First-principles data

1. YPd3Bi3 (P3m1): r2SCAN+rVV10 mean atomic volume 23.4 Å3/atom
2. ScFeCaO4 (P4_122): r2SCAN+U mean atomic volume 12.5 Å3/atom
3. Bi2Se3 (bismuth triselenide) (P2_1/c): r2SCAN+D4 mean atomic volume 28.8 Å3/atom [experimental value: Bi2Se3 (R-3m): volume = 28.38 Å³/atom (diffraction)]
4. CuGe2Sb2 (R-3m): r2SCAN+rVV10 mean atomic volume 24.1 Å3/atom